When Ag3Cu3Sn2 (Pm) (+3% biaxial strain in the (001) plane, other dimensions held) is calculated with PBEsol (remark: doubtful), the strain energy is 19.00 meV per atom.
We ran RPBE on Nb3Fe3Ga2C2 (P-4m2) and found that its density of electronic states g(E) within roughly 0.2 eV on either side of the Fermi level is 0.698 states/eV per atom, its spin polarization near EF is -48.30 % and its largest single-site spin moment (m_max) is 2.232 Bohr magnetons.
When Cu3Co (Fm-3m) is calculated with PBE (remark: not the ground state), the ΔEf is 0.2 eV/atom.
We ran r2SCAN+rVV10 on 2H-plumbous iodide (remark: without LO-TO splitting) and found that its top zone-centre optical mode is 114 cm^-1. As measured, PbI2 (P-3m1) has a highest zone-centre phonon of 93.97 cm⁻¹ (film, Raman spectroscopy).
We ran r2SCAN+rVV10 on ordered In2S1.5Te1.5 (C2/m) and found that its mean distance between the In site and its first-shell neighbors is 2.757 angstrom.
We ran r²SCAN on CoHf4Ir3Sb4 (P-43m) (uniaxial strain ∥ [111]: -3%) and found that its unit-cell parameter a is 6.208 angstrom, its mass per unit volume is 12.76 g/cm³, its mean NN distance is 2.628 angstrom, its min. Ir–1NN distance is 2.649 angstrom, its longest Ir–neighbour distance in the first coordination sphere is 2.726 angstrom and its average lateral strain is 0.898 %.
We ran PBEsol on Ge2PtSi2Zr (C2) and found that its density of electronic states g(E) within roughly 0.2 eV on either side of the Fermi level is 0.510 states/eV per atom.
We ran PET-MAD-S 1.6 (machine-learned potential) on CsCuN2Ti (P-4m2) and found that its second-order elastic constant C11 is 170.9 GPa, its second-order elastic constant C12 is 77.83 GPa, its second-order elastic constant C13 is 29.88 GPa, its second-order elastic constant C33 is 115.4 GPa and its second-order elastic constant C44 is -2.57 GPa.